Within PET-MAD-S 1.6 (machine-learned potential), InAl$_{3}$B$_{2}$N$_{6}$ [P3m1] (remark: without LO-TO splitting) is found to have a highest zone-center phonon frequency of 1188 cm⁻¹. Zn$_{2}$Ga$_{2}$O$_{5}$ (zinc gallium oxide) [P6$_{3}$/mmc] was studied in SevenNet-l3i5 (machine-learned potential) (remark: without LO-TO splitting), where its highest zone-center phonon frequency equals 619 cm⁻¹. MgSnN2 [R3m] (+1% biaxial strain in the (11-20) plane) was studied in PBEsol (remark: without LO-TO splitting), where its highest zone-center phonon frequency equals 655 cm⁻¹. ZnSnSi$_{2}$O$_{7}$ [C2] was studied in PBEsol (remark: without LO-TO splitting), where its highest zone-center phonon frequency equals 1123 cm⁻¹. Cs$_{2}$AgAlCl$_{6}$ (cesium silver aluminum chloride) [Fm$\bar{3}$m] was studied in MACE-MPA-0 (machine-learned potential) (remark: without LO-TO splitting), where its highest zone-center phonon frequency equals 278 cm⁻¹. ordered Sn$_{0.5}$Si$_{0.5}$O$_{2}$ [Cmmm] (constrained to the TiSiO$_{4}$ lattice) was studied in PBEsol (remark: without LO-TO splitting), where its highest zone-center phonon frequency equals 934 cm⁻¹. α-GaN (8 GPa) was studied in PBEsol (remark: without LO-TO splitting), where its highest zone-center phonon frequency equals 713 cm⁻¹. Experimentally, GaN (P63mc) at ambient pressure has a highest zone-centre phonon of 692 cm⁻¹ (300 K, inelastic x-ray scattering). Within PBE, Ag$_{2}$Se (silver selenide) [I4/mmm] (+0.5% equibiaxial strain in (001)) (remark: without LO-TO splitting) is found to have a highest zone-center phonon frequency of 71 cm⁻¹. Within PBEsol, HfSiO4 [I-4m2] (on the lattice of HfTiO4) (remark: without LO-TO splitting) is found to have a highest zone-center phonon frequency of 677 cm⁻¹. When unstrained HfSiO4 (I41/amd) is measured, the highest zone-centre phonon is 1022 cm⁻¹ (powder, Raman spectroscopy). Within PBE, YSeH [P$\bar{6}$m2] (+1% equibiaxial strain in (0001)) (remark: without LO-TO splitting) is found to have a highest zone-center phonon frequency of 1006 cm⁻¹. A 2D sheet of GeSb$_{2}$S$_{4}$ was studied in PBE (remark: without LO-TO splitting), where its highest zone-center phonon frequency equals 283 cm⁻¹. Within PW91, Cs$_{2}$GeI$_{6}$ [Fm$\bar{3}$m] (-3.6% [110] uniaxial strain) (remark: without LO-TO splitting) is found to have a highest zone-center phonon frequency of 157 cm⁻¹. Within PBEsol, Ba$_{2}$TiPbO$_{6}$ (barium titanium lead oxide) [I4/m] (constrained to the Ba$_{2}$ZrPbO$_{6}$ lattice) (remark: without LO-TO splitting) is found to have a highest zone-center phonon frequency of 640 cm⁻¹. Pb$_{3}$ZrTi$_{2}$O$_{9}$ (lead zirconium titanium oxide) [P$\bar{3}$m1] was studied in SevenNet-l3i5 (machine-learned potential) (remark: without LO-TO splitting), where its highest zone-center phonon frequency equals 801 cm⁻¹. Within PBE, half-Heusler YPtBi (remark: without LO-TO splitting) is found to have a highest zone-center phonon frequency of 154 cm⁻¹. MgGeCSe [R3m] was studied in LDA (remark: without LO-TO splitting), where its highest zone-center phonon frequency equals 782 cm⁻¹. Li$_{4}$TaIr$_{3}$O$_{8}$ (lithium tantalum iridium oxide) [R$\bar{3}$m] was studied in PET-OMat-S (machine-learned potential) (remark: without LO-TO splitting), where its highest zone-center phonon frequency equals 494 cm⁻¹. Within PET-OMAD-S (machine-learned potential), ordered Mg$_{0.5}$Zn$_{2.5}$As$_{2}$ [P$\bar{4}$2m] (remark: without LO-TO splitting) is found to have a highest zone-center phonon frequency of 285 cm⁻¹. Within PBE, monoclinic Na$_{2}$CO$_{3}$ (+1.2% equibiaxial strain in (001)) (remark: without LO-TO splitting) is found to have a highest zone-center phonon frequency of 1396 cm⁻¹. Measurements on Na2CO3 (C2/m) find a highest zone-centre phonon of 1425 cm⁻¹ (film, 80 K, infrared absorption). Mg$_{2}$ZnO$_{3}$ (magnesium zinc oxide) [Immm] (-0.8% equibiaxial strain in (010)) was studied in PBEsol (remark: without LO-TO splitting), where its highest zone-center phonon frequency equals 502 cm⁻¹. B$_{5}$P$_{3}$AsSb [R3m] was studied in PET-OMAD-S (machine-learned potential) (remark: without LO-TO splitting), where its highest zone-center phonon frequency equals 774 cm⁻¹. SrFI [P63/mmc] was studied in PBE (remark: without LO-TO splitting), where its highest zone-center phonon frequency equals 240 cm⁻¹. Within MACE-MPA-0+D3(BJ) (machine-learned potential), HfSnGe$_{2}$O$_{8}$ [I$\bar{4}$] (remark: without LO-TO splitting) is found to have a highest zone-center phonon frequency of 754 cm⁻¹. Zn6SeS2Te3 [P31m] was studied in PET-OMat-S (machine-learned potential) (remark: without LO-TO splitting), where its highest zone-center phonon frequency equals 279 cm⁻¹.